Simulation summary

Formula & Space group & System & Functional & Remark & Result & lab value \\
\hline
Sn$_{2}$TiTaO$_{6}$ & P4/mmm, No. 123 & - & MACE-MPA-0 (machine-learned potential) & without LO-TO splitting & highest-frequency Γ mode without LO–TO splitting 546 1/cm & - \\
eta-AuSn4 & Ccce & - & SCAN & - & volume 25.2 Å³/atom & AuSn4 (Aea2): volume = 24.84 Å³/atom (diffraction) \\
CdCl2 & Pnnm & - & DFT (PBEsol) & - & static k value 12.0 & - \\
VSnS$_{2}$Se$_{2}$ & - & 2D form, uniaxially strained in-plane by +0.75%, normal to a shortest lattice vector & DFT (PBE) & - & in-plane transverse strain -0.174 % & - \\